Simulation summary

DFT (LDA) predicts that AlCo2Ag (P4/mmm) has a density of states within about 0.2 eV of the Fermi level of 1.163 states/eV per atom, a mean Fermi velocity of 2.020 10⁵ m/s, a spin polarisation near the Fermi level of -70.46 % and a largest spin moment on one atom of 0.928 μB.
PET-OMAD-S (machine-learned potential) predicts that WHfN2 (P-6m2) has a volume of 10.8 Å³/atom.
Experimentally, NaCl (Fm-3m) at ambient pressure has a band gap of 9.0 eV. GW (G₀W₀@PBE) predicts that halite (NaCl) (at 4 GPa) has a calculated band gap of 8.58 eV.
When unstrained AlAs (F-43m) is measured, the smallest direct gap is 3.1 eV. GW (G₀W₀@PBE) gives zinc-blende AlAs (-1.6% uniaxial strain along [001]) a calculated smallest direct gap of 2.925 eV.
DFT (PBEsol) gives TiNb2 (P-3m1) (on the lattice of TiW2) a bulk modulus of 219 GPa.
optB88-vdW gives GaAl2As3 (I-4m2) a volume of 23.7 Å³/atom.
DFT (PBEsol) predicts that Zr3Hf (Pm-3m) (remark: doubtful) has a resistivity at 300 K of 32.0 μΩ cm.
In the lab, YS (Fm-3m) shows a volume of 20.65 Å³/atom (diffraction). DFT (PBE) predicts that rock-salt YS (Fm-3m) has a volume of 21.1 Å³/atom.
DFT (LDA) gives Zr3TiN4 (Pm-3m) a formation energy of -2.14 eV/atom.
When unstrained C (diamond, Fd-3m) is measured, the band gap is 5.48 eV (0 K). GW (G₀W₀@PBEsol) predicts that diamond (C) (-1% biaxial strain in the (001) plane) has a calculated band gap of 5.28 eV.
DFT (PBE) predicts that WMoN2 (P-6m2) has a density of states within about 0.2 eV of the Fermi level of 0.544 states/eV per atom and a mean Fermi velocity of 6.055 10⁵ m/s.
AM05 predicts that FeAg (P4/mmm) has a magnetic moment of 1.43 μB/atom.
In experiments on SnS2 (P-3m1) at ambient pressure, the band gap is 2.28 eV (single crystal, XPS and inverse photoemission). DFT (LDA) predicts that 2H-SnS2 (at 6 GPa) has a calculated band gap of 0.55 eV.
In the lab, Al (Fm-3m) at ambient pressure shows a density of 2.7 g/cm³ (cast). In the lab, Al (fcc, Fm-3m) at ambient pressure shows a = 4.049 Å. DFT (PBEsol) gives fcc Al (at 5 GPa) a lattice constant a of 3.943 Å, a density of 2.923 g/cm³, a mean distance to the nearest neighbour of 2.788 Å, a shortest distance from Al to its first shell of neighbours of 2.788 Å, a longest distance from Al to its first shell of neighbours of 2.788 Å and a change in volume of -5.220 %.
PBEsol+D3 predicts that Ga3P2As (I-4m2) has a volume of 21.0 Å³/atom.
DFT (PBE) gives TaRhCo2 (P4/mmm) a bulk modulus of 250 GPa.
DFT (r2SCAN) predicts that AgIn3 (P-6m2) has a resistivity times mean free path, ρλ (along c) of 9.105 10⁻¹⁶ Ω m².
When ZnO (P63mc) at ambient pressure is measured, the volume is 11.90 Å³/atom (298 K, diffraction). DFT (PBEsol) predicts that ZnO (F-43m) (at 10 GPa) has a volume of 11.1 Å³/atom.
DFT (r2SCAN) gives GaBP2 (P3m1) a volume of 15.8 Å³/atom.
DFT (PBE) predicts that CaPd2Si2 (I4/mmm) has a density of states within about 0.2 eV of the Fermi level of 0.532 states/eV per atom.
DFT (PBEsol) predicts that In2BPAs2 (I-4m2) has a calculated band gap of 0.00 eV.
DFT (PBEsol) predicts that SnSi3 (P-4m2) (-0.75% biaxial strain in the (001) plane) has a shear modulus (Hill average) of 45.59 GPa, a Young's modulus (Hill average) of 114.7 GPa, an elastic constant C11 of 147.0 GPa, an elastic constant C12 of 33.05 GPa, an elastic constant C13 of 55.10 GPa and an elastic constant C33 of 128.4 GPa.
When unstrained SiS2 (Ibam) is measured, the volume is 24.65 Å³/atom (diffraction). PBE+D3(BJ) predicts that orthorhombic SiS2 (Ibam) (+2.4% uniaxial strain along [100]) has a volume of 23.7 Å³/atom.
Experimentally, Rb2PdC2 (P-3m1) has an optical gap of 2.77 eV (at the absorption edge's inflection point, at an unstated temperature, by diffuse reflectance, on a powder). HSE06@PBE gives Rb2PdC2 (P-3m1) (on the lattice of K2PdC2) a calculated band gap of 2.65 eV.
DFT (PBEsol) predicts that B11 TiCu (-1.2% biaxial strain in the (110) plane) has an electron-phonon coupling constant λ of 0.282 and an electrons' mean free path at 300 K of 6.911 nm.
As measured, unstrained CeO2 (Fm-3m) has a volume of 13.18 Å³/atom (298 K, diffraction). DFT (PBEsol) predicts that cubic CeO2 (-2% uniaxial strain along [111]) has a volume of 13.0 Å³/atom.
MACE-MPA-0 (machine-learned potential) gives LaYCu2O4 (P2/m) a formation energy of -2.48 eV/atom.
As measured, InF3 (R-3c) has a volume of 15.19 Å³/atom (diffraction). PET-OMAD-S (machine-learned potential) gives InF3 (R-3c) a volume of 15.3 Å³/atom.
DFT (PBEsol) predicts that Y2ZnCu (Fm-3m) (remark: doubtful) has a density of states within about 0.4 eV of the Fermi level of 0.853 states/eV per atom.
HSE06@PBE predicts that Al3BP4 (P-43m) has a calculated band gap of 1.82 eV.
In experiments on BAs (F-43m) at ambient pressure, the C11 is 291 GPa (single crystal, 295 K, picosecond interferometry) and the C44 is 173 GPa (single crystal, 295 K, picosecond interferometry). In experiments on BAs (cubic, F-43m) at ambient pressure, the Young's modulus is 388 GPa (single crystal). In experiments on BAs (zinc blende, F-43m) at ambient pressure, the shear modulus is 128 GPa (single crystal, from measured elastic constants) and the C12 is 79.5 GPa (single crystal, from C11 and literature bulk modulus). DFT (PBEsol) predicts that cubic BAs (F-43m) (at 6 GPa) has a shear modulus (Hill average) of 135.3 GPa, a Young's modulus (Hill average) of 318.8 GPa, an elastic constant C11 of 305.7 GPa, an elastic constant C12 of 94.75 GPa and an elastic constant C44 of 159.8 GPa.
In the lab, unstrained Si (Fd-3m) shows a thermal conductivity of 150 W/(m K) (bulk). In the lab, unstrained Si (diamond, Fd-3m) shows a thermal conductivity of 1.45 W/(cm K) (300 K). DFT (PBEsol) gives hexagonal diamond Si (P63/mmc) (+0.75% shear strain between [1-100] and [11-20]) a lowest optical phonon at the zone centre (negative if imaginary) of 93.65 cm⁻¹, a mean lattice thermal conductivity at 300 K of 96.50 W/(m K), a lattice thermal conductivity across the c axis at 300 K of 103.8 W/(m K), a lattice thermal conductivity along the c axis at 300 K of 81.99 W/(m K) and a mean lattice thermal conductivity at 300 K with a single isotope of each element of 101.0 W/(m K).